Q: What does r2SCAN meta-GGA give for the (11-20) surface of cesium chromium sulfide (CsCrS₂) (R-3m) (3.7 Å film)?
A: The largest spin moment on one atom is 2.771 μB.

Task: estimate the HSE06 hybrid DFT result for the (10-10) surface of CrF3 (R-3c) (7.1 Å film).
Answer: largest spin moment on one atom 2.424 μB

Task: estimate the r2SCAN meta-GGA result for europium manganese cobalt arsenide (EuMnCoAs₂) (I-4m2).
Answer: largest spin moment on one atom 6.766 μB

Task: estimate the GGA-PBE result for In2Mn2O7 (Fd-3m).
Answer: largest spin moment on one atom 2.493 μB

Q: What does AM05 give for a neutral vacancy on the chlorine sublattice in B1 rubidium chloride (32-atom cell)?
A: The largest spin moment on one atom is 0.136 μB.

Task: estimate the PBEsol+U result for Mn3O4 (I41/amd) (remark: not the ground state).
Answer: largest spin moment on one atom 4.563 μB
Experiment gives it an ordered moment of 4.2 μB (give or take 0.1, for Mn²⁺ on the tetrahedral site, the largest, at 10 K, by neutron diffraction, on a powder of the natural mineral).

Task: estimate the r²SCAN+rVV10 result for the (100) surface of RhCuF8 (Imm2) (9.3 Å film).
Answer: largest spin moment on one atom 1.670 μB

Q: What does GGA-PBEsol give for a neutral vacancy on the aluminum sublattice (site 3 of 6) in indium aluminum phosphide (InAl₆P₇) (Cm) (42-atom cell)?
A: The largest spin moment on one atom is 0.227 μB.